DFT results

DFT (r2SCAN) gives Al2Ga2Ru3 (I4/mmm, no. 139) a shear modulus G of 103 GPa and an E of 264 GPa.
DFT (r2SCAN) predicts that AlB2Fe2 (P2/m, no. 10) has a shear modulus G of 168 GPa and an E of 412 GPa. Experiment gives AlB2Fe2 (Cmmm) a shear modulus of 107.7 GPa (298 K, mechanical resonance) and a Young's modulus of 264.5 GPa (298 K, mechanical resonance).
DFT (r2SCAN) gives GeLu12O42SiZr10 (Cm, no. 8) a shear modulus G of 31 GPa and an E of 84 GPa.
DFT (r2SCAN) gives CoGa2Sc5 (Pbam, no. 55) a shear modulus G of 43 GPa and an E of 109 GPa.